Computed values

Task: estimate the vdW-DF-C09 result for a (100) slab of triclinic Fe₂BaP₂O₈ (P1̄) (8.1 Å slab).
Answer: electron affinity (EA) 4.3 eV

Task: estimate the r2SCAN+D3(BJ) result for a sheet of GaSe (P-6m2) (1 layer).
Answer: electron affinity (EA) 3.6 eV
In experiments on GaSe (phase not stated), the electron affinity is 3.35 eV.

Q: What does PBE+D4 give for the (100) surface of β-Ga2O3 (C2/m) (18.2 Å film)?
A: The electron affinity (EA) is 5.0 eV.
In the lab, it shows an electron affinity of 4 eV (single crystal, (100) face, photoemission spectroscopy).

Task: estimate the HSE06 result for a sheet of monoclinic tungsten molybdenum sulfide (WMo₂S₆) (Cm) (1L nanosheet).
Answer: electron affinity (EA) 4.0 eV

Task: estimate the PBE result for a (010) slab of monoclinic HfY₂GeO₇ (Cm) (4.6 Å slab).
Answer: electron affinity (EA) 1.7 eV

Q: What does PBE+D4 give for a (112̄0) slab of rhombohedral AlBiO₃ (8.0 Å slab)?
A: The electron affinity (EA) is 3.6 eV.

Q: What does HSE06@PBE give for a sheet of 4H-CdI₂ (1L nanosheet)?
A: The electron affinity (EA) is 3.6 eV.

Q: What does PBE give for the (010) surface of Ge2SiN4 (P21/m) (4.6 Å film)?
A: The electron affinity (EA) is 5.5 eV.

Task: estimate the r²SCAN result for the (11-20) surface of KNaI2 (R-3m) (9.4 Å film).
Answer: electron affinity (EA) 1.6 eV

Q: What does RPBE give for the (110) surface of Mg2Si (Fm-3m) (8.9 Å film)?
A: The electron affinity (EA) is 3.1 eV.

Q: What does PBE give for a (100) slab of orthorhombic hafnium oxide (HfO₂) (Pca2₁) (10.4 Å slab)?
A: The electron affinity (EA) is 2.9 eV.
Experiment gives HfO2 (phase not stated) an electron affinity of 2.5 eV.

Task: estimate the HSEsol result for a (100) slab of tetragonal HfSiSe (P4/nmm) (7.2 Å slab).
Answer: electron affinity (EA) 4.6 eV

Q: What does RPBE+D3 give for a (101̄0) slab of alpha-GaN (11.2 Å slab)?
A: The electron affinity (EA) is 4.0 eV.
In the lab, the (10-10) surface of GaN (P63mc) shows an electron affinity of 4.06 eV ((10-10) face, scanning tunnelling spectroscopy in vacuum).

Q: What does r²SCAN give for a sheet of MnP₂SnSe₆?
A: The electron affinity (EA) is 4.0 eV.

Q: What does PBEsol give for a (010) slab of monoclinic mercury phosphide (HgP₄) (P2₁/c) (15.6 Å slab)?
A: The electron affinity (EA) is 4.5 eV.

Task: estimate the LDA result for a (110) slab of cubic BN (15.3 Å slab).
Answer: electron affinity (EA) 4.5 eV
Experimentally, BN (cubic, F-43m) has an electron affinity of -0.3 eV.